DFT results

HISS gives triiron silicide (space group Fm3̄m) (-2.4% axial strain in the [001] direction) a net magnetic moment of 2.08 μB per atom. Experimentally, unstrained Fe3Si (Fm-3m) has a saturation moment per atom of 1.2 μB (saturation magnetization).

PBEsol predicts that TlNO3 (space group R3m) (remark: doubtful) has a volume of 16.8 Å³ per atom. In the lab, TlNO3 (Pnma) shows a volume of 15.61 Å³/atom (300 K, diffraction).

PBEsol predicts that Cu1 Pd2 Zn1 (space group P4mm) has a bulk modulus of 171 GPa.

r2SCAN-L predicts that Al1 In1 La1 Y1 (space group F4̄3m) has a density of states within about 0.2 eV of the Fermi level of 0.458 states/eV per atom and a mean Fermi velocity of 4.589 10⁵ m/s.

SCAN gives As1 Pt1 Sc1 (space group F4̄3m) a formation energy of -1.38 eV per atom.

LDA predicts that Cd2Sb2O7 (space group C2/m) (remark: doubtful: it relaxed to a cell whose proportions differ from the given one's by over 8%) has a formation energy of -1.33 eV per atom.

SevenNet-0 (machine-learned potential) gives Al3 B1 N4 (space group P4̄3m) a volume of 9.4 Å³ per atom.

optPBE-vdW predicts that Sc2TiInN (space group P4/mmm) has a density of states within about 0.4 eV of the Fermi level of 0.729 states/eV per atom.

PBEsol predicts that Au2 Ba1 Mg1 Zn2 (space group P3̄m1) has a formation energy of -0.50 eV per atom.

PBEsol predicts that Ni5 Ti1 (space group Cmmm) (-3% axial strain in the [001] direction) has a volume of 10.9 Å³ per atom.

HSE06 predicts that Ca1 F2 N2 Sr3 (space group R3̄m) has a computed band gap of 2.40 eV.

r2SCAN+D3(BJ) predicts that S2 Se2 Ta1 W1 (space group P3m1) ((0001) plane strained biaxially by +2%) has a volume of 20.7 Å³ per atom.

r2SCAN gives Al1 Bi1 O3 (space group P4mm) a mean electronic relative permittivity of 5.222, a long-wavelength refractive index (mean over directions) of 2.285 and a birefringence (extraordinary less ordinary index) of -0.309.

HSE06 gives Ag3 In1 Sc2 Se6 (space group C2/m) a mean distance from Sc to its 6 nearest neighbours of 2.718 Å and a mean distance from In to its 6 nearest neighbours of 2.749 Å.

SCAN+rVV10 gives Ba2 Cl2 Hg1 O2 (space group C2/m) a formation energy of -2.39 eV per atom.

LDA predicts that Zr3S4Se2 (space group P3m1) has a computed smallest direct gap of 0.952 eV.

DD-RSH-CAM gives C1 N4 Sn2 (space group Aea2) (under uniaxial strain of +2.4% in the [001] direction, other dimensions fixed) a computed band gap of 3.75 eV.

MACE-MPA-0 (machine-learned potential) gives Cu2 Ti1 Zr1 (space group P4mm) a formation energy of -0.14 eV per atom.

rVV10 predicts that NiO2F2 (space group P-1) (+2.4% uniaxial strain along [010], other dimensions held) has a lowest optical phonon at the zone centre (negative if imaginary) of 143.7 cm⁻¹.

optB88-vdW gives Cd1 S4 Te1 Zn4 (space group R3m) (remark: doubtful: it includes the strain energy of another functional's geometry) a formation energy of -0.75 eV per atom.

r2SCAN gives Ga1 Mn1 Pt1 Rh1 (space group F4̄3m) a formation energy of -0.70 eV per atom.

PBEsol+DMFT gives V4InC2As (space group P-6m2) a largest lasting moment of a d shell in the paramagnet of 0.190 μB, a largest instantaneous moment of a d shell of 1.814 μB and a mass enhancement of the quasiparticles of 1.226.

SOGGA11 gives Au1 P1 Sr2 (space group Fm3̄m) a formation energy of -0.83 eV per atom.

PBEsol gives Ge6 Ta1 Zr2 (space group C222) a computed band gap of 0.00 eV.